Simulation summary

chalcopyrite silver selenogallate / HSE06 / calculated band gap: 1.4 eV [measured: band gap = 1.8 eV]
lead ferrotantalate (Pb₂FeTaO₆) [C2/m] / r2SCAN+U / density: 7.90 g/cm³ / energy above competing phases: 28 meV/atom
PtXeF₆ [P-1] / r2SCAN / density: 4.94 g/cm³ / energy above competing phases: 15 meV/atom / cohesive energy: 2.48 eV/atom / states at Fermi level: 0.64 per eV per atom
potassium vanadium oxide K₄V₅O₁₄ [C2] / r2SCAN+rVV10 (remark: the magnetic order is undecided) / largest atomic moment: 0.59 μB / magnetisation: 0.03 T
lithium chromium sulfide LiCrS₂ [R3m] / r2SCAN+rVV10 / volume: 17 Å³/atom [measured: LiCrS2 (P-3m1): volume = 15.57 Å³/atom (diffraction)]
sodium metabismuthate (NaBiO₃) [Fd-3m] / r2SCAN / volume: 15 Å³/atom [measured: NaBiO3 (R-3): volume = 14.31 Å³/atom (diffraction)]
HfSnSe2S [Pmn21] / HSE06+D3 / volume: 24 Å³/atom
titanium vanadium oxide Ti₄VO₅ [C2/m] / r2SCAN / bulk modulus: 197 GPa
Y5Ni2Sb [I4/mcm] / r2SCAN / density: 5.81 g/cm³ / cohesive energy: 4.61 eV/atom / states at Fermi level: 0.81 per eV per atom
Fe₈Co₃Rh₅ intermetallic [Pm-3m] / r2SCAN / magnetic moment: 2.3 μB/atom
thallium yttrium telluride TlYTe₂ [R-3m] / HSE06 / calculated band gap: 1.1 eV
sodium trifluoroberyllate (NaBeF₃) [P2₁3] / r2SCAN / calculated band gap: 7.7 eV
sodium calcium yttrium fluoride NaCaY₂F₉ [P6₃] / r2SCAN0 / calculated least direct gap: 11.62 eV / density: 4.26 g/cm³ / energy above competing phases: -4 meV/atom
alpha-VO(SO4) [P4/n] / r2SCAN+U+rVV10 fit to orders, Monte Carlo / Curie temperature by the fit to orders: 6 K [measured: Curie temperature = 4.2 K (α, approximate, ferrimagnetic)]
La₂O₂(TeO₃) [P2₁] / PBE / magnetic moment: 0.0 μB/atom
Fe₆GeAs₂ [P-62m] / PBE / density: 8.19 g/cm³ / cohesive energy: 4.39 eV/atom / states at Fermi level: 0.84 per eV per atom
Pt2HfIn [P63/mmc] / r2SCAN / formation energy: -0.9 eV/atom
LaPtSb [F-43m] / HSE06 / calculated least direct gap: 0.78 eV
Cs₂ZnSn₄ intermetallic [C2] / PBE / magnetic moment: 0.0 μB/atom
silver nickel iron oxide Ag₄NiFe₃O₈ [C2/m] / r2SCAN / density: 6.73 g/cm³ / energy above competing phases: 9 meV/atom / cohesive energy: 4.33 eV/atom / states at Fermi level: 0.12 per eV per atom
Zr₃ON₃Br [Cmcm] / r2SCAN+rVV10 / calculated band gap: 2.4 eV
scandium titanium iron germanide ScTiFe₃Ge [P6₃mc] / r2SCAN / magnetic moment: 0.7 μB/atom
vanadium antimonide V₅Sb₄ [I4/m] / r2SCAN / magnetic moment: 0.6 μB/atom
VOCl2 [Imm2], double counting: following, kelvin: 600 / PBEsol+DMFT at 600 K, paramagnetic / gap of the paramagnet by DMFT: 0.8 eV / paramagnet's largest lasting local moment along one axis by DMFT: 1.1 μB / largest instantaneous local moment along one axis by DMFT: 1.67 μB